According to PBEsol, rock-salt KF(110) (thickness t = 11.3 Å) has an electron affinity of 0.82 eV.
At the PBEsol level, W12TaMo (space group P-1) shows a volume of 15.8 Å³/atom.
At the LAK level, a neutral V_P center (site 3 of 3) in B6P5N (space group Cm, No. 8) (36 atoms per supercell) shows a net spin moment of the cell of 1 μB and a largest spin moment on one atom of 0.259 μB.
At the PBEsol+D3(BJ) level, a neutral As vacancy (site 3 of 3) in Al2AsSb (space group P3m1) (48-atom cell, from the pure elements) (remark: doubtful: it includes the strain energy of another functional's geometry) shows a defect formation energy of 3.45 eV.
According to PBEsol, ordered PdGe0.5Si0.5 (space group Pmn21, No. 31) has an energy of formation of -0.56 eV/atom.
At the LDA level, Si5CGe4(11-20) (space group R3m, No. 160) (thickness t = 3.8 Å) shows an electron affinity of 4.51 eV.
According to PBEsol, AlLuO3 (space group R3c, No. 161) (remark: doubtful: the cell isn't fully relaxed) has a volume of 10.0 Å³/atom.
At the Stillinger-Weber (force field) level, Hg2CdSTe2 (space group P3m1, No. 156) shows a bulk modulus of 47 GPa.
At the r2SCAN level, the (001) surface of Hf2Au (space group I4/mmm) (17.3 Å film) shows a work function of 4.15 eV.
At the rev-vdW-DF2 level, an isolated sheet of Pb4SSe2Te (space group Cm, No. 8) (1-layer slab) shows a cleavage energy of 0.43 J/m2.
According to PBE0+D3(BJ), a Ge_Si center in SrSi2 (space group P4132, No. 213) (site fraction 1/16) has a theoretical widest gap near the Fermi level of 0.595 eV and a theoretical gap between filled and empty levels of 0.595 eV. In the lab, undoped SrSi2 (P4132) shows a band gap of 0.04 eV (infrared optical conductivity).
According to r2SCAN, Co3IrRu(110) (space group I4mm, No. 107) (thickness t = 7.4 Å) (remark: doubtful) has a work function of 4.78 eV.
At the r2SCAN level, P substituting for Se in 1T-PtSe2 (space group P-3m1) (5.56% P) (remark: doubtful: the average over energy may be far from the value at the Fermi level itself, and can even change the other way) shows a density of states within about 0.4 eV of the Fermi level of 0.198 states/eV per atom.
At the PBE level, Sb2SeTe2 (space group Cm, No. 8) shows a shortest distance between two atoms of 2.782 Å.
According to PBE, an isolated sheet of BiSbSe2Te has an electron affinity of 4.59 eV.
According to LDA, Sn4Au(110) (space group Ccce, No. 68) (thickness t = 11.4 Å) has a surface energy of 0.64 J/m2.
At the PW91 level, a Mo_Ta center in ordered Ta0.5Nb0.5C (space group P3m1, No. 156) (site fraction 1/9) (remark: doubtful: it includes the strain energy of another functional's geometry) shows a substitution energy of 0.12 eV.
At the PET-OMat-S (machine-learned potential) level, FeTiB2(100) (space group Pmn21, No. 31) (thickness t = 7.5 Å) (remark: not the ground state) shows a surface energy of 2.99 J/m2.
At the PBEsol level, stishovite (SiO2) ((001) biaxial strain, ε∥ = +1%) (remark: doubtful) shows a lattice constant c of 2.665 Å. Experiment gives unstrained SiO2 (stishovite, P42/mnm) a = 4.18, c = 2.667 Å.
According to PBEsol, an I_Te center in MnTe (space group Cmcm, No. 63) (site fraction 1/16) has a substitution energy of 0.29 eV.
According to PBEsol, Pb (space group Fm-3m, No. 225) has a lattice constant a of 4.924 Å, a density of 11.53 g/cm³, a mean distance to the nearest neighbour of 3.482 Å and a mean distance from Pb to its 12 nearest neighbours of 3.482 Å. When Pb (Fm-3m) is measured, a = 4.949 Å (293 K) and the density is 11.34 g/cm³ (at STP).
According to PET-OMAD-S (machine-learned potential), wurtzite MgO(10-10) (space group P63mc, No. 186) (thickness t = 14.3 Å) has a surface energy of 1.40 J/m2. As measured, MgO (Fm-3m) has a mean surface energy of 1.2 J/m² (approximate experimental value).
According to r2SCAN+rVV10, rock-salt AgCl(001) (thickness t = 16.3 Å) has an electron affinity of 4.23 eV. In experiments on AgCl (Fm-3m), the electron affinity is 3 eV.
At the PBEsol level, the (001) surface of Co (space group Fm-3m) (10.4 Å film) shows a mean distance to the nearest neighbour of 2.414 Å, a distance between the film's outermost nuclei of 8.560 Å and a shortest distance between two atoms of 2.402 Å.